Simulation summary

formula; space group; system; method; remark; result; expt.
Ni₄Zn₃Al; I4/mmm; under an applied pressure of 7.5 GPa; r²SCAN+rVV10; -; N(E) within ~0.2 eV of EF 0.317 states/eV per atom; -
Ta₄CoSi; I422; +0.8% [110] uniaxial strain; GGA-PBEsol; -; "N(E) within ~0.2 eV of EF 0.899 states/eV per atom; strain energy Es 0.979 meV atom⁻¹; σ_uniaxial (tensile > 0) 2.413 GPa"; -
Hf4Ni; I4/m; at 6 GPa; OFR2; -; N(E) within ~0.2 eV of EF 1.223 states/eV per atom; -
Ni₂B; I4/mcm; +1.2% [001] uniaxial strain; HISS; -; "N(E) within ~0.2 eV of EF 0.328 states/eV per atom; strain energy Es 1.134 meV atom⁻¹; σ_uniaxial (tensile > 0) 3.714 GPa"; -
Zr₂Ru₃In; P4/mmm; with the lattice vectors of Ta₂Ru₃In; HSE; -; N(E) within ~0.2 eV of EF 0.289 states/eV per atom; -
ordered TiTa₀.₅Nb₀.₅Ge; P4̄m2; -; optB86b-vdW; -; N(E) within ~0.2 eV of EF 0.624 states/eV per atom; -
NbCo₄Al; F4̄3m; -1.5% [001] uniaxial strain; r²SCAN; -; "N(E) within ~0.2 eV of EF 1.165 states/eV per atom; strain energy Es 1.899 meV atom⁻¹; σ_uniaxial (tensile > 0) -3.421 GPa"; -
YNiSi; P4/nmm; -; LDA; -; N(E) within ~0.2 eV of EF 0.906 states/eV per atom; -
Co₂TiAl; P4/mmm; -; optB88-vdW; -; "N(E) within ~0.2 eV of EF 0.633 states/eV per atom; average vF 2.921 10⁵ m/s; spin polarisation near the Fermi level 28.49 %; maximum local spin moment 0.446 μ_B"; Co2TiAl (Fm-3m): ordered moment = 0.35 μB (for Co)
WTaS3Se; P3m1; -; r²SCAN-L; -; N(E) within ~0.2 eV of EF 0.427 states/eV per atom; -
Y3InN; Pm-3m; +2.25% biaxial strain in the (001) plane; GGA-PBEsol; -; "N(E) within ~0.2 eV of EF 0.402 states/eV per atom; ħω_p (directional average) 3.070 eV; ab-plane unscreened plasma frequency 3.110 eV; free-carrier plasma energy in the c direction 2.987 eV; product of resistivity and electron mean free path, averaged over directions 23.24 10⁻¹⁶ Ω m²; resistivity–mean free path product in the basal plane 22.62 10⁻¹⁶ Ω m²"; -
BaSr2Zn; P4/mmm; -; LDA; -; "N(E) within ~0.2 eV of EF 1.174 states/eV per atom; average vF 3.106 10⁵ m/s; ħω_p (directional average) 3.288 eV; ab-plane unscreened plasma frequency 3.300 eV; free-carrier plasma energy in the c direction 3.265 eV; product of resistivity and electron mean free path, averaged over directions 20.89 10⁻¹⁶ Ω m²"; -
TiNiRu₅; P4/mmm; -; r²SCAN; -; N(E) within ~0.2 eV of EF 1.179 states/eV per atom; -
Mo₂IrRh; Cmmm; -; GGA-PBEsol; -; "N(E) within ~0.2 eV of EF 0.547 states/eV per atom; average vF 6.325 10⁵ m/s; G_VRH 180.6 GPa; Young's modulus E in the Hill approximation 455.8 GPa; ħω_p (directional average) 7.419 eV; product of resistivity and electron mean free path, averaged over directions 7.367 10⁻¹⁶ Ω m²"; -
Ti₂PdSb₃; P4̄m2; -; SCAN; -; N(E) within ~0.2 eV of EF 0.681 states/eV per atom; -
Mo₂In₃Sb; Fmm2; -; LDA (VWN); -; N(E) within ~0.2 eV of EF 0.462 states/eV per atom; -
NbRhCu₄; F4̄3m; under an applied pressure of 6 GPa; r²SCAN-L; -; N(E) within ~0.2 eV of EF 0.312 states/eV per atom; -
La₂Fe₂Al₂C; C2/m; -; r²SCAN; -; N(E) within ~0.2 eV of EF 0.613 states/eV per atom; -
Hf₂Mn₃Ir; R3̄m; (112̄0) biaxial strain, ε = -3%; r²SCAN; not the ground state; "N(E) within ~0.2 eV of EF 0.737 states/eV per atom; spin polarisation near the Fermi level 21.09 %; maximum local spin moment 2.815 μ_B; strain energy Es 26.54 meV atom⁻¹; avg. in-plane stress (+ = tension) -7.785 GPa"; -
AuF2; Cmce; -; rVV10; -; N(E) within ~0.2 eV of EF 0.532 states/eV per atom; -
TaPt₂S₂Se₄; P3m1; -; vdW-DF3-opt1; -; N(E) within ~0.2 eV of EF 0.292 states/eV per atom; -
PtPd₃; P6̄m2; -; r²SCAN; -; "N(E) within ~0.2 eV of EF 1.947 states/eV per atom; average vF 2.621 10⁵ m/s; ħω_p (directional average) 5.870 eV; ab-plane unscreened plasma frequency 6.576 eV; free-carrier plasma energy in the c direction 4.106 eV; product of resistivity and electron mean free path, averaged over directions 5.056 10⁻¹⁶ Ω m²"; -
HfZrNbTe₆; P3m1; +1.6% biaxial strain in (0001), no Poisson relaxation; rVV10; -; "N(E) within ~0.2 eV of EF 0.504 states/eV per atom; strain energy Es 4.191 meV atom⁻¹; avg. in-plane stress (+ = tension) 1.413 GPa"; -
AgAl₄; R3̄m; with the lattice vectors of CoAl₄; LDA; -; N(E) within ~0.2 eV of EF 0.315 states/eV per atom; -
B19 VPt; -; +4.5% strain along the [001] axis, no transverse cell relaxation; v2-sregTM; -; "N(E) within ~0.2 eV of EF 1.104 states/eV per atom; average vF 2.983 10⁵ m/s"; -
Cu₃AsS₄; P4̄3m; -2% [110] uniaxial strain; LDA; -; N(E) within ~0.2 eV of EF 0.312 states/eV per atom; -
MnPd; Cmmm; -; r²SCAN; not the ground state; "N(E) within ~0.2 eV of EF 0.411 states/eV per atom; spin polarisation near the Fermi level -32.62 %; maximum local spin moment 4.201 μ_B"; MnPd (CuAuI type, P4/mmm): ordered moment = 4.4 μB (for Mn, 298 K, neutron diffraction)
HfTaNb2C4; Cmmm; -; LDA; -; N(E) within ~0.2 eV of EF 0.339 states/eV per atom; -
Sc2NbZn; P4/mmm; -1.2% biaxial strain in the (100) plane; TPSS; -; "N(E) within ~0.2 eV of EF 0.862 states/eV per atom; average vF 3.041 10⁵ m/s"; -
NbN; Pm-3m; on the lattice of NbO; r²SCAN+rVV10; -; N(E) within ~0.2 eV of EF 0.783 states/eV per atom; -
La₄Hf; R3̄m; under an applied pressure of 2 GPa; GGA-PBEsol; -; N(E) within ~0.2 eV of EF 1.437 states/eV per atom; -
Y₃ZnIn₂Al₃; P6̄2m; -; LDA; -; N(E) within ~0.2 eV of EF 0.431 states/eV per atom; -